First-principles data

1. iodargyrite (silver iodide): OFR2 volume 34.0 Å³ per atom [measured: volume = 34.03 Å³/atom (diffraction)]
2. rhombohedral RbTbSe₂ [R3̄m]: DFT (r2SCAN) lattice parameter along the a axis 4.234 Å, lattice parameter c 23.852 Å [measured: a = 4.22, c = 23.631 Å (153 K, X-ray diffraction)]
3. orthorhombic gadolinium orthoferrite [Pnma]: BEEF-vdW elastic stiffness c33 252 GPa, elastic stiffness c44 75.3 GPa, elastic stiffness c66 97.0 GPa
4. α-pentatantalum trisilicide: HSE06+D3 lattice parameter along the a axis 6.430 Å, lattice parameter c 11.727 Å [measured: a = 6.516 Å (T2, tetragonal)]
5. orthorhombic CaMn₂O₄ [Pbcm]: r²SCAN+D4 volume 10.8 Å³ per atom [measured: volume = 10.89 Å³/atom (293 K, diffraction)]
6. PrFe4P12 [Im-3]: vdW-DF2 lattice parameter along the a axis 8.084 Å [measured: a = 7.813 Å (diffraction)]
7. rhombohedral boron carbide: DFT (r2SCAN) cohesive energy E_coh 6.52 eV per atom [measured: cohesive energy = 6.36 eV per atom (rhombohedral, atomization energy from thermochemical data at 298 K)]
8. 1T-vanadium diselenide: PBE0 volume 23.8 Å³ per atom
9. monoclinic Na₂CdGe₂Se₆ [Cc]: PBE+D3 volume 26.8 Å³ per atom [measured: volume = 27.11 Å³/atom (296 K, diffraction)]
10. orthorhombic strontium hydroxide [Pnma]: revPBE+D3 calculated smallest direct gap 4.58 eV
11. tetragonal yttrium nickel borocarbide [I4/mmm]: DFT (r2SCAN) volume 10.7 Å³ per atom
12. trigonal Rb₃Sb₂Br₉ [P3̄m1]: r²SCAN+D4 formation energy per atom -1.28 eV per atom